First-principles data

DFT-HSE06 predicts that LiGeSe₂ [C2/m, #12] has a calculated smallest direct gap of 1.90 eV and a calculated E_gap with SO coupling of 1.89 eV. In the lab, LiGeSe2 (P-1) shows a band gap of 2.08 eV (UV-visible-NIR diffuse reflectance).